Calculated properties

With r²SCAN, we obtain for monoclinic Li7Ge2AsO10 (C2/m) a magnetic moment of 0.00 Bohr magnetons per atom. With r2SCAN+U, we obtain for monoclinic Ba2CeZrO6 (C2/m) a magnetic moment of 0.00 Bohr magnetons per atom. Calculations on tetragonal TlCu2Se2 (I4/mmm) with r2SCAN+rVV10 yield a magnetic moment of 0.00 Bohr magnetons per atom. Calculations on cubic WMn (Pm-3m) with r²SCAN yield a magnetic moment of 0.67 Bohr magnetons per atom. Calculations on rhombohedral Cs3ScBr6 (R-3) with rev-vdW-DF2 yield a magnetic moment of 0.00 Bohr magnetons per atom. With r2SCAN+U, we obtain for CeNpO4 (Fd-3m) a magnetic moment of 0.50 Bohr magnetons per atom. Calculations on trigonal Ni2InGa2 (P-3m1) with r²SCAN yield a magnetic moment of 0.00 Bohr magnetons per atom. Calculations on U3N2Po2 (I4/mmm) with PBE yield a magnetic moment of 1.14 Bohr magnetons per atom. With PBE, we obtain for triclinic Rb4ZnO3 (P-1) a magnetic moment of 0.00 Bohr magnetons per atom. Calculations on FeNi (I41/amd) with r²SCAN yield a magnetic moment of 1.84 Bohr magnetons per atom. In the lab, Fe0.5Ni0.5 (alloy, Fm-3m) shows a saturation moment per atom of 1.65 μB (magnetisation). With r²SCAN, we obtain for tetragonal LiMn2C2 (I4/mmm) (remark: the magnetic order is undecided) a magnetic moment of 0.63 Bohr magnetons per atom. With r2SCAN+rVV10, we obtain for rhombohedral cesium hexafluorophosphate (CsPF6) (R-3) a magnetic moment of 0.00 Bohr magnetons per atom. With PBEsol, we obtain for cubic V3Te (Pm-3n) a magnetic moment of 0.00 Bohr magnetons per atom. Calculations on tetragonal MnTi4N5 (P4/nmm) with r²SCAN yield a magnetic moment of 0.00 Bohr magnetons per atom. Calculations on monoclinic Dy2SiTe (Pm) with r²SCAN (remark: 4f moments left out) yield a magnetic moment of 0.00 Bohr magnetons per atom. Calculations on orthorhombic TlAl3Te5 (Cmc2_1) with r2SCAN+rVV10 yield a magnetic moment of 0.00 Bohr magnetons per atom. Calculations on trigonal KLi2WO3F3 (P3) with r2SCAN+rVV10 yield a magnetic moment of 0.00 Bohr magnetons per atom. Calculations on monoclinic AuSbTe (C2/c) with r²SCAN yield a magnetic moment of 0.00 Bohr magnetons per atom. Calculations on Li2Co3FeO8 (R-3m) with r²SCAN (remark: the magnetic order is undecided) yield a magnetic moment of 0.21 Bohr magnetons per atom. With r²SCAN, we obtain for Zr2Ti2MoCu (P4/mmm) a magnetic moment of 0.00 Bohr magnetons per atom. With r2SCAN+rVV10, we obtain for γ-Nb4N3 (I4/mmm) a magnetic moment of 0.00 Bohr magnetons per atom. Calculations on monoclinic LaCI (C2/m) with r2SCAN+rVV10 yield a magnetic moment of 0.00 Bohr magnetons per atom. Calculations on Au4AlSn5 (P3m1) with r²SCAN yield a magnetic moment of 0.00 Bohr magnetons per atom. With PBE, we obtain for monoclinic GaAl3O6 (P2) a magnetic moment of 0.00 Bohr magnetons per atom. With r²SCAN, we obtain for monoclinic Cu2MgAl2Te5 (Cm) a magnetic moment of 0.00 Bohr magnetons per atom. With PBE, we obtain for monoclinic Fe5F12 (C2/m) a magnetic moment of 0.00 Bohr magnetons per atom. Calculations on orthorhombic PtSeS (Pnma) with r2SCAN+rVV10 yield a magnetic moment of 0.00 Bohr magnetons per atom. With r2SCAN+rVV10, we obtain for orthorhombic NaC4PO3 (Aem2) a magnetic moment of 0.00 Bohr magnetons per atom. Calculations on orthorhombic germanium difluoride (GeF2) (Pbcn) with r2SCAN+rVV10 yield a magnetic moment of 0.00 Bohr magnetons per atom. Calculations on monoclinic LiMgSbO4 (P2/c) with PBE yield a magnetic moment of 0.00 Bohr magnetons per atom. Calculations on monoclinic MgFeMo2O8 (P2) with r2SCAN+U yield a magnetic moment of 0.00 Bohr magnetons per atom. Calculations on tetragonal RbCo2F7 (P4/mbm) with r²SCAN yield a magnetic moment of 0.00 Bohr magnetons per atom.